formula	space group	case	lab value	functional	remark	result
Cs2AuAs	Cmcm	at p = 4 GPa	-	PBEsol	without LO-TO splitting	top zone-centre optical mode 229 1/cm
SnCd2Te3	Pmn21	-	-	HSE12s	-	calculated energy band gap 1.80 eV
Sr2RuAlO6	Fm-3m	-	-	PBEsol+DMFT	not the ground state	calculated energy band gap 1.02 eV
YPtZnAl2	I4mm	-	-	r²SCAN	-	cell volume per atom 18.4 Å³ per atom
Pd5AuAg2	P2/m	-	-	EAM (force field)	-	modulus of rigidity (Hill average) 39.66 GPa; modulus of elasticity (Hill average) 109.8 GPa; Poisson's ratio from the Hill-averaged bulk and shear moduli 0.384; longitudinal acoustic velocity (polycrystalline average) 4.086 km/s; speed of sound (shear waves, polycrystal) 1.771 km/s; θD^el 238.8 K
Ti2ZnAl3	R-3m	-	-	HSE06	doubtful: a missing or small moment may come from starting with too little spin, or none	electronic density of states near the Fermi level (within about 0.2 eV) 0.420 states/eV per atom
TaCr2Mn	F-43m	biaxial ε∥ = -1.2%, (111) plane	-	PET-OMat-S (machine-learned potential)	without LO-TO splitting	top zone-centre optical mode 288 1/cm
ZrPdAg	I4mm	-	-	PBEsol	-	directionally averaged resistivity–mean free path product 14.98 10⁻¹⁶ Ω m²; (ρλ)_ab 14.16 10⁻¹⁶ Ω m²; product of resistivity and electron mean free path along the c direction 16.95 10⁻¹⁶ Ω m²; Poisson's ratio from the Hill-averaged bulk and shear moduli 0.350
Ti2SiGe3	Amm2	-	-	LDA	-	electronic density of states near the Fermi level (within about 0.2 eV) 0.887 states/eV per atom
BaS3	C2/m	-	BaS3 (P21212): volume = 24.16 Å³/atom (diffraction)	LDA	-	cell volume per atom 23.5 Å³ per atom
Ba2Al3Si	P-6m2	-	-	r²SCAN	-	crystallographic density Dx 3.571 g/cc; average nearest-neighbor distance 2.929 Å; lattice parameter along the a axis 4.442 Å; lattice constant c 10.44 Å; ⟨d⟩ from the Al site to its 3 NNs 2.564 Å
Ag2HgSnS2Se2	Fmm2	-	-	rVV10	-	cell volume per atom 27.5 Å³ per atom
Hf2TiTe3H6	Cm	-	-	r²SCAN	-	average nearest-neighbor distance around Hf (CN = 6) 2.112 Å; average nearest-neighbor distance around Ti (CN = 6) 2.101 Å
CsSrCO3F	P-6m2	-	-	r²SCAN	without LO-TO splitting	top zone-centre optical mode 1445 1/cm
Ca5NbO6	C2/m	-	-	PBEsol	doubtful: a missing or small moment may come from starting with too little spin, or none	electronic density of states near the Fermi level (within about 0.4 eV) 0.474 states/eV per atom
CoRu7	Fm-3m	-	-	HISS	-	bulk modulus 365 GPa
SrSbBiO6	P312	-	-	AFQMC	-	E_coh 4.363 eV per atom
Cu2GaAlS3Se	P1	-	-	PBEsol0+SOC	-	calculated energy band gap 3.11 eV
LiLa2AuO2Te2	P-4m2	-	-	MS-B86bl	-	hole eff. mass (directional harmonic avg.) 0.394 mₑ
Fe6Co3Ni	Amm2	-	-	PBEsol	-	crystallographic density Dx 8.659 g/cc; average nearest-neighbor distance 2.406 Å; lattice parameter along the a axis 2.820 Å; unit-cell parameter b 3.955 Å; lattice constant c 19.62 Å; average nearest-neighbor distance around Co (CN = 8) 2.419 Å
SnAs2S2Te2	R3m	constrained to the SnSb2S2Te2 lattice	-	r2SCAN+rVV10	-	average nearest-neighbor distance 2.811 Å; ⟨d⟩ from the As site to its 6 NNs 2.790 Å
NbVN2	Imm2	-1.2% strain applied along the [001] axis	-	OFR2	-	calculated energy band gap 0.00 eV
PbTl2Se2O8	R-3m	-	-	PBEsol	-	CBM effective mass 0.60 mₑ
CsCaTlF4	I4mm	-	-	WC	-	cell volume per atom 20.0 Å³ per atom
chalcopyrite CuBS2	-	-	-	PET-OMAD-S (machine-learned potential)	-	cell volume per atom 13.8 Å³ per atom
Sn3NO4F3	R3	-	-	r²SCAN	-	CBM effective mass 1.90 mₑ
Cs3KH4	Pm-3m	-	-	MS1	-	hole eff. mass (directional harmonic avg.) 0.769 mₑ
KMgSb	P4/nmm	-	volume = 31.65 Å³/atom (diffraction)	LDA	-	cell volume per atom 29.6 Å³ per atom
CsRbTlInO4	P2/m	-	-	LDA	doubtful: it includes the strain energy of another functional's geometry	heat of formation -1.56 eV per atom
WMnFeAl	F-43m	+2% biaxial strain in the (001) plane	-	r2SCAN+rVV10	-	electronic density of states near the Fermi level (within about 0.2 eV) 0.151 states/eV per atom; average Fermi velocity 2.125 10⁵ m/s; strain energy 15.85 meV atom⁻¹; average in-plane normal stress (+ tensile, − compressive) 10.12 GPa
SrMgPdZn	R3m	-	-	MACE-MPA-0 (machine-learned potential)	without LO-TO splitting	top zone-centre optical mode 264 1/cm
KSrRhH6	F-43m	+2% biaxial strain in the (110) plane	-	HLE16	-	average ε∞ 3.156; n_avg (long-wavelength limit, mean over directions) 1.776